Simulation summary

SnSi4C5 (R3m, no. 160); HSE06; calculated minimum direct energy gap 3.379 eV
HfSSe (C2/m), +1.2% shear strain between [010] and [100]; PBE+D3(BJ); calculated minimum direct energy gap 0.402 eV
zinc-blende ZnS (F-43m), +2% biaxial strain in the (001) plane; HSE06@PBE; calculated minimum direct energy gap 3.217 eV; vs experiment: unstrained ZnS (zinc blende, F-43m): band gap = 3.68 eV (direct, bulk)
AlGa2N3 (aluminum gallium nitride) (Cc, no. 9), uniaxial strain ∥ [100]: -1.5%; PBE; calculated minimum direct energy gap 2.575 eV; vs experiment: AlGa2N3 (alloy, P63mc): band gap = 4.09 eV (film, photoluminescence peak)
bismuth oxide (P-4b2, no. 117); r2SCAN; calculated minimum direct energy gap 0.837 eV; vs experiment: Bi2O3 (β, tetragonal, P-421c): band gap = 2.58 eV
Sb2OTe2, two-dimensional (2D) nanosheet, +0.75% in-plane biaxial strain; PBE+D3(BJ); calculated minimum direct energy gap 1.074 eV
wurtzite zinc selenide; PBE0@PBE; calculated minimum direct energy gap 3.124 eV; vs experiment: band gap = 2.79 eV (single crystal, 295 K, photoconductivity maximum)
scheelite-type CaMoO4 (I41/a), -1.5% biaxial strain in the (001) plane; PBE; calculated minimum direct energy gap 3.338 eV; vs experiment: unstrained CaMoO4 (I41/a): band gap = 4.76 eV (single crystal, optical absorption edge)
BaCaF2Cl2 (P4mm, no. 99), uniaxial strain ∥ [001]: +1.6%; GW (G0W0 from LDA); calculated minimum direct energy gap 7.847 eV
In3Al2BN6 (P31m, no. 157); PBEsol; calculated minimum direct energy gap 0.781 eV
HfZr2GeO8 (I-4, no. 82), -1% isotropic strain within the (001) plane; PBEsol; calculated minimum direct energy gap 4.436 eV
HfZr2O6 (hafnium zirconium oxide) (C2, no. 5), uniaxial strain ∥ [001]: -3%; TPSS; calculated minimum direct energy gap 5.055 eV
scandium tantalate (P-4m2, no. 115), at 4.5 GPa; HSE06; calculated minimum direct energy gap 4.466 eV
CdI2-type tin diselenide; TPSS; calculated minimum direct energy gap 0.875 eV; vs experiment: smallest direct gap = 1.62 eV (CdI2 type (C6), direct transition, optical absorption)
Ga3YN4 (gallium yttrium nitride) (Cm, no. 8); HSE06@PBE; calculated minimum direct energy gap 2.584 eV
Sc6InN7 (scandium indium nitride) (Immm, no. 71), sheared by +2.25% between the [100] and [001] axes; LDA; calculated minimum direct energy gap 0.342 eV
Sn5Ge3O8 (Imm2), +2.25% biaxial strain in the (001) plane, other dimensions held; r2SCAN+rVV10; calculated minimum direct energy gap 1.063 eV
InAlSe2 (indium aluminum selenide) (Cm, no. 8); PBE+D3(BJ); calculated minimum direct energy gap 1.228 eV
Pb2Sn2I7Br, two-dimensional (2D) nanosheet, +4% in-plane biaxial strain; LDA; calculated minimum direct energy gap 2.179 eV
MgSnS2 (P4/nmm); optB88-vdW; calculated minimum direct energy gap 1.042 eV
cubic perovskite CsCaCl3 (Pm-3m), +3% biaxial strain in the (110) plane, other dimensions held; HSEsol; calculated minimum direct energy gap 6.450 eV
Ga4SiO8 (C2/m, no. 12), at 1.5 GPa; HSE06@PBE; calculated minimum direct energy gap 4.574 eV
Pb3SnTi2O9 (lead tin titanium oxide) (P4mm, no. 99); HSE06; calculated minimum direct energy gap 3.500 eV
Mg3ZnO4 (Cmmm), -0.8% uniaxial strain along [010]; PBE; calculated minimum direct energy gap 3.196 eV